DFT results

Crystal; Symmetry; experimental value; Theory; Average volume per atom [Å³/atom]
BaCl2; P-62m; BaCl2 (Fm-3m): volume = 32.95 Å³/atom (diffraction); r²SCAN0; 29.3